{"compound": "NaBa3Ru2O9", "space_group": "P63/mmc", "method": "WC", "remark": "not the ground state", "magnetic moment [μB/atom]": 0.00}
{"compound": "Co1 Mn1 Ni3 Pd3", "space_group": "P-4m2", "system": "(100)-plane biaxial strain: +3%, cell clamped out of plane", "method": "DFT-PBEsol", "magnetic moment [μB/atom]": 1.08}
{"compound": "Mn1 O8 Te3 Zn1", "space_group": "C2", "method": "DFT-r2SCAN", "magnetic moment [μB/atom]": 0.00}
{"compound": "Ni3O4 spinel", "system": "external pressure of 8 GPa", "method": "r²SCAN+rVV10", "magnetic moment [μB/atom]": 0.00}
{"compound": "RhCo", "space_group": "P3m1", "method": "DFT-PBEsol", "magnetic moment [μB/atom]": 1.06}
{"compound": "MoReTe4", "space_group": "P-6m2", "method": "r²SCAN+rVV10", "magnetic moment [μB/atom]": 0.16}
{"compound": "Co1 Ge2 Mn2 Zn1", "space_group": "P-6m2", "method": "AM05", "magnetic moment [μB/atom]": 0.92}
{"compound": "Fe4 Ga2 Gd1", "space_group": "Pnnm", "method": "PBE+U", "magnetic moment [μB/atom]": 0.06}
{"compound": "cupric bromide", "space_group": "P-3m1", "method": "vdW-DF2", "magnetic moment [μB/atom]": 0.33}
{"compound": "Co1 Fe4", "space_group": "Fmmm", "method": "DFT-PBE", "magnetic moment [μB/atom]": 2.29}
{"compound": "Al4 Tb1 Y1", "space_group": "P6/mmm", "system": "-1.2% (11-20) biaxial strain", "method": "DFT-PBEsol", "magnetic moment [μB/atom]": 1.01}
{"compound": "B2 CoFe", "space_group": "Pm-3m", "system": "-2.4% (001) biaxial strain", "observed": "unstrained CoFe (ordered CsCl type, Pm-3m): saturation moment per atom 2.5 μB (298 K, atomically ordered, approximate value)", "method": "DFT-PBEsol", "magnetic moment [μB/atom]": 2.20}
{"compound": "C14 Laves phase TiFe2", "space_group": "P63/mmc", "system": "+3% axial strain in the [11-20] direction", "method": "DFT-PBEsol", "magnetic moment [μB/atom]": 0.40}
{"compound": "Bi1 Fe1 O6 Sr2", "space_group": "P4/mmm", "method": "LDA+U", "magnetic moment [μB/atom]": 0.47}
{"compound": "CuCr2S4", "space_group": "Fd-3m", "system": "started as I41/amd", "observed": "saturation moment per atom 0.6571 μB (polycrystal, 4.2 K, pendulum magnetometer)", "method": "MS2", "magnetic moment [μB/atom]": 0.74}
{"compound": "iron", "space_group": "Fm-3m", "observed": "Fe (bcc, Im-3m): saturation moment per atom 2.2 μB", "method": "DFT (LDA)", "remark": "doubtful", "magnetic moment [μB/atom]": 0.00}
{"compound": "Fe3 Se3 Tl1", "space_group": "P63/m", "system": "at the lattice parameters of Fe3TlTe3", "method": "DFT-PBE", "magnetic moment [μB/atom]": 0.88}
{"compound": "Co1 Mn1 O6 Sr2", "space_group": "P4/mmm", "method": "AM05", "magnetic moment [μB/atom]": 0.49}
{"compound": "Mn1 Te2 Zn1", "space_group": "Pmmm", "system": "(010)-plane biaxial strain: +2.25%, cell clamped out of plane", "method": "optB88-vdW", "magnetic moment [μB/atom]": 0.00}
{"compound": "BiFe2SbO6", "space_group": "Cm", "method": "DFT (LDA)", "magnetic moment [μB/atom]": 0.98}
{"compound": "CdCoO2", "space_group": "Pmmm", "method": "DFT-PBE", "magnetic moment [μB/atom]": 0.00}
{"compound": "alpha-manganese sulphate", "system": "+0.75% (100) biaxial strain", "method": "DFT (LDA)", "magnetic moment [μB/atom]": 0.83}
{"compound": "Ag3 As4 Eu4 In1", "space_group": "P-6m2", "method": "RPBE", "magnetic moment [μB/atom]": 2.40}
{"compound": "Mo2 Re1 S5 Se1", "space_group": "P3m1", "method": "DFT-r2SCAN", "magnetic moment [μB/atom]": 0.09}